Task: estimate the r2SCAN+rVV10 result for Bi8 Rb3 W44 Zr8 (P4/mmm, #123) (spin-unpolarized).
Answer: formation enthalpy -0.04 eV/atom

Q: What does HSE06, as a correction to r2SCAN+rVV10 give for the (121) As1 Ba2 O1 Rb1 surface (Pnma, #62) (remark: about 0.7 eV more on a face of like energy)?
A: The IP (HSE06, most stable facet) is 1.90 eV and the electron affinity (EA) from the HSE06 hybrid functional is 0.57 eV.

Task: estimate the r2SCAN+rVV10 result for Al5 Li1 Mg2 Te10 (I-4, #82).
Answer: volume per atom 31.7 Å³/atom

Task: estimate the r2SCAN+U+rVV10 result for F12 Ni1 V2 (P2_1, #4).
Answer: computed direct gap Eg^dir 2.51 eV

Q: What does DFT-HSE06 give for Al2 Li1 Mg15 Te18 (P-1, #2)?
A: The computed energy gap including spin-orbit interaction is 2.87 eV.

Q: What does DFT-r2SCAN give for Au2 Cd1 O4 (I4_1/a, #88)?
A: The volume per atom is 12.7 Å³/atom.

Q: What does TDDFT on the F centre (PBE0, in an embedded cluster) give for niningerite (MgS)?
A: The band-averaged optical absorption energy of the F centre calculated with TD-DFT is 3.24 eV, the lowest F-center absorption energy (TDDFT) is 3.24 eV and the F-center band splitting (TDDFT) is 0.00 eV.

Task: estimate the r2SCAN+rVV10 result for Cr1 Ni1 O4 (Cmcm, #63).
Answer: volume per atom 11.1 Å³/atom
When it is measured, the volume is 11.57 Å³/atom (diffraction).

Task: estimate the r2SCAN+rVV10 result for Ge1 S1 (R-3, #148).
Answer: computed electronic band gap 0.51 eV
As measured, Ge1 S1 (Pnma) has a band gap of 1.6 eV.

Q: What does DFT-r2SCAN give for the (10-11) Ba3 Ir2 Lu2 O12 Sr3 surface (R32, #155) (remark: may be polar)?
A: The E_surf is 1.34 J m-2.

Task: estimate the DFT-HSE06 result for Lu1 O4 Pa1 (R-3m, #166).
Answer: magnetic moment 0.00 μ_B/atom

Q: What does r2SCAN+U give for LiMnPO4 (Imma)?
A: The computed direct gap Eg^dir is 3.72 eV.

Task: estimate the DFT-r2SCAN result for the (20-21) Ba1 O3 Tc1 surface (P6_3/mmc, #194).
Answer: E_surf 1.19 J m-2

Q: What does the study of a defect in HSE06 (with r2SCAN's lattice and size correction) give for Al-site Zr (ZrAl) in Al2 As3 Ga1 (Cc, #9)?
A: The HSE06 depth of the defect's deepest level from the nearer band edge is 0.74 eV and the HSE06 zirconium donor ionization energy is 0.74 eV.

Task: estimate the DFT-r2SCAN result for Sc2Zr5GeS14 (P-1).
Answer: formation enthalpy -1.72 eV/atom

Q: What does DFT-r2SCAN give for the (103) O2 Pb3 Y2 surface (I4/mmm, #139)?
A: The E_surf is 0.57 J m-2.

Q: What does r2SCAN+rVV10 give for VSbO4 (P21/c)?
A: The formation enthalpy is -2.10 eV/atom.

Task: estimate the r2SCAN+rVV10 result for the (21-30) Au1 Rh1 S2 surface (P6_3/mmc, #194).
Answer: E_surf 1.03 J m-2

Q: What does DFT-r2SCAN give for Eu1 Ga5 O36 Si1 Y17 (Cm, #8)?
A: The shear modulus μ is 63 GPa and the elastic modulus is 166 GPa.

Q: What does DFT-r2SCAN give for B5 Dy1 Mg1 O10 (P2_1/c, #14)?
A: The density ρ is 4.42 g/cm³ and the E_hull (compound itself excluded from the hull) is -9 meV atom⁻¹.

Task: estimate the DFT-r2SCAN result for the (103) C2 Hf1 Nb2 surface (Immm, #71).
Answer: r2SCAN-calculated energy of nondissociative adsorption of H2O -0.76 eV

Task: estimate the HSE06+D3 result for SbAsTe3 (C2/m).
Answer: formation enthalpy -0.04 eV/atom

Task: estimate the DFT-HSE06 result for Mg2 Ra1 Sb2 (P-3m1, #164).
Answer: computed direct gap Eg^dir 1.85 eV and computed energy gap including spin-orbit interaction 1.20 eV

Task: estimate the r2SCAN+rVV10 result for O5 Pb2 W1 (Cc, #9).
Answer: volume per atom 14.7 Å³/atom

Task: estimate the r2SCAN+rVV10 result for Au (P4_132, #213).
Answer: magnetic moment 0.00 μ_B/atom

Q: What does DFT-r2SCAN give for the (221) Ga1 In1 Rh2 surface (Fm-3m, #225)?
A: The work function φ is 4.59 eV.

Q: What does DFT-r2SCAN give for Cr1 N5 Ti4 (C2/m, #12)?
A: The bulk modulus B is 288 GPa.

Task: estimate the DFT-r2SCAN result for the (010) La1 Na1 O7 Ta2 surface (Imma, #74).
Answer: ionization potential 5.16 eV

Task: estimate the r2SCAN+rVV10 result for LiMg6InO8 (I4/mmm).
Answer: formation enthalpy -2.74 eV/atom

Q: What does r2SCAN+U give for Mn1 O4 V1 (I4_1md, #109)?
A: The computed direct gap Eg^dir is 0.63 eV.

Task: estimate the DFT-HSE06 result for Ac3 Sb1 Te3 (P2_13, #198).
Answer: computed direct gap Eg^dir 1.37 eV

Task: estimate the DFT-r2SCAN result for the (0001) Au3 N4 Ti6 surface (P3m1, #156) (remark: on the second side of (0001), O next to Au, H to Au and Ti).
Answer: r2SCAN final-state (FS) energy of H2O split into neighbouring adsorbates 0.41 eV